Computed values

According to r²SCAN, Fe$_{2}$NiSi$_{6}$ (Cmmm, No. 65) has a B$_{0}$ of 172 GPa. At the r²SCAN level, Co4P (P213) shows a largest local moment of 1.79 μ_B, a saturation magnetic polarisation J$_{s}$ of 1.30 T, a Fermi-level spin polarization magnitude of 77 % and a min(E$_{non}$-FM) − E$_{FM}$ of 87 meV per magnetic atom. According to DD-RSH-CAM with spin-orbit coupling, Cs$_{2}$TeI$_{6}$ (Fm$\bar{3}$m, No. 225) has a theoretical energy band gap of 2.12 eV. Measurements on it find an optical gap of 1.52 eV (optical). According to r²SCAN+rVV10, TiOF$_{2}$ (P4mm, No. 99) has a shear modulus μ of 55 GPa and an elastic modulus (E) of 142 GPa.